Calculated properties

LiS (lithium persulfide) (P6_3/mmc), +1.5% equibiaxial strain in (0001)
functional: PBEsol
electron effective mass: 0.57 electron masses

Li2AgF3 (P-3m1), under 6 GPa pressure
functional: LDA
electron effective mass: 1.09 electron masses

Cr2Mn3Al (P4/mmm)
functional: r2SCAN
volume: 11.2 Å³ per atom

beta-GaSe (P63/mmc), +0.5% uniaxial strain along [0001]
functional: rev-vdW-DF2
median energy of the optical transitions: 4.316 eV
energy relative to the unstrained cell: 0.001 meV/atom
uniaxial stress, positive in tension: 0.160 GPa

C7H11NO4 (P2_1), under 4 GPa pressure
functional: r²SCAN+rVV10
remark: doubtful
electron effective mass: 3.81 electron masses

SrPtGa (P213)
functional: r2SCAN
lattice constant a: 6.705 Å
density: 7.767 g/cm³
mean distance to the nearest neighbour: 2.676 Å

Ni3In (P6_3/mmc)
functional: PBEsol
lattice constant a: 5.266 Å
lattice constant c: 4.165 Å
density: 9.659 g/cm³
mean distance to the nearest neighbour: 2.513 Å
shortest distance from Ni to its first shell of neighbours: 2.473 Å
longest distance from Ni to its first shell of neighbours: 2.794 Å
observed: a = 5.32 Å (Ni3Sn type)

CoIrAgCu (Pmm2)
functional: PBEsol
bulk modulus: 202 GPa

YGaSnSi (P4/mmm)
functional: HSE06
volume: 21.0 Å³ per atom

GeSe (germanium monoselenide) (P6_3/mmc), -2.4% equibiaxial strain in (10-10)
functional: r2SCAN
volume: 22.0 Å³ per atom
observed: unstrained GeSe (Pnma): volume = 22.57 Å³/atom (diffraction)

CuAu-ordered copper indium sulfide (P-4m2), +1.6% equibiaxial strain in (001)
functional: HSE06
onset of strong absorption (10 per μm): 2.801 eV
reflectance at 589 nm: 20.21 %
refractive index at 589 nm: 2.618
extinction coefficient at 589 nm: 0.187
refractive index at 193 nm: 2.405
extinction coefficient at 193 nm: 1.454
observed: unstrained CuInS2 (chalcopyrite, I-42d): refractive index = 2.6

Y5NiSe4 (I4/m), +0.8% equibiaxial strain in (001)
functional: HSE06
volume: 23.9 Å³ per atom